Calculated properties

mBEEF predicts that a (11-20)-oriented rhombohedral KScSe2 surface (R3m) (film thickness 17.7 Å) has a calculated band gap of 2.01 eV. HSE06 predicts that Hf2Ga2Al (Fdd2) has a calculated band gap of 0.00 eV. BEEF-vdW gives monoclinic InHf3Zr2N4 (Cm) a calculated band gap of 0.00 eV. r2SCAN gives orthorhombic Sr3AsSb (Pmmn) a calculated band gap of 1.21 eV. HSE06 gives trigonal CoRu5Ni6Cu3 (P31m) a calculated band gap of 0.00 eV. r2SCAN predicts that the (11-20) surface of FePt3Ni3 (R3m) (4.0 Å film) has a calculated band gap of 0.00 eV. HSE06 predicts that a (110)-oriented tetragonal Ag3Cu7 surface (P4mm) (film thickness 3.9 Å) has a calculated band gap of 0.00 eV. HSE06 gives monoclinic HgC4N2H4Br2 (C2/m) (remark: doubtful: this method may have relaxed the cell to another structure than the given one) a calculated band gap of 4.05 eV. HSE06 predicts that a (100)-oriented tetragonal Nb3Ge2 surface (P4/mbm) (film thickness 6.8 Å) has a calculated band gap of 0.00 eV. HSE06 predicts that orthorhombic La3IrAu (Cmcm) has a calculated band gap of 0.00 eV. HISS+SOC predicts that triclinic TiRhPtCu (P-1) has a calculated band gap of 0.00 eV. r2SCAN gives monoclinic In2Ga3AlP4Sb2 (Cm) (remark: doubtful: the gap is so narrow that the bands may be crossed or inverted) a calculated band gap of 0.14 eV. HSE06 gives a (110)-oriented tetragonal La2AsSb surface (P4/mmm) (film thickness 12.6 Å) a calculated band gap of 0.00 eV. HISS predicts that monoclinic Pd2SeTe3 (P21) has a calculated band gap of 0.00 eV. rev-vdW-DF2 predicts that orthorhombic Ga4AlPSb4 (Imm2) (remark: doubtful: the gap is so narrow that the bands may be crossed or inverted) has a calculated band gap of 0.09 eV. r2SCAN+D3(BJ)-ATM predicts that a (010)-oriented orthorhombic Pd4Au3 surface (Immm) (film thickness 9.9 Å) has a calculated band gap of 0.00 eV. HISS gives the (010) surface of ScVO4 (P2/c) (15.6 Å film) a calculated band gap of 4.25 eV. As measured, bulk ScVO4 (I41/amd) has an optical gap of 3.49 eV (77 K, lowest band of the luminescence excitation spectrum). r2SCAN predicts that the (10-10) surface of Sc3Ir2In3 (P-62m) (12.8 Å film) has a calculated band gap of 0.00 eV. PBEsol+DMFT gives hexagonal Ir5Co (P-62m) (remark: not the ground state) a calculated band gap of 0.00 eV. HISS gives a (010)-oriented orthorhombic MgZnS2 surface (Pnma) (film thickness 7.3 Å) (remark: doubtful: the cells may differ in a second way, such as a distortion that only some of them made, so their differences needn't come from the stated change) a calculated band gap of 4.41 eV. HSE06 gives the (100) surface of LuAg4 (I4/m) (9.9 Å film) a calculated band gap of 0.00 eV. BLYP gives a (110) film of B4CO4 (with a thickness of about 12 Å, orientation given in the ordered crystal's own axes) a calculated band gap of 4.18 eV. HISS gives PtPdTe4 (C2/m) a calculated band gap of 0.00 eV. PBEsol gives a (11-20)-oriented rhombohedral FeCo3Ni3 surface (R3m) (film thickness 4.9 Å) a calculated band gap of 0.00 eV.